Task: estimate the PET-OMat-S (machine-learned potential) result for WNb2AlC2 (P3m1).
Answer: bulk elastic modulus 203 GPa

Task: estimate the r2SCAN meta-GGA result for hcp In (P63/mmc).
Answer: V/N 27 A^3/atom
Experiment gives In (I4/mmm) a volume of 26.02 Å³/atom (diffraction).

Q: What does DFT (PBEsol) give for Ti6WMoC4 (R3m)?
A: The theoretical density is 6.772 g cm⁻³, the mean distance to the closest neighbouring atom is 2.072 Å, the lattice parameter along the a axis is 5.990 Å, the unit-cell parameter c is 14.56 Å and the mean distance between the tungsten site and the 3 closest atoms is 2.056 Å.

Q: What does r2SCAN meta-GGA give for Be2Zn3CdTe6 (P1)?
A: The mean electronic dielectric constant ε∞ is 7.530 and the direction-averaged n(0) is 2.744.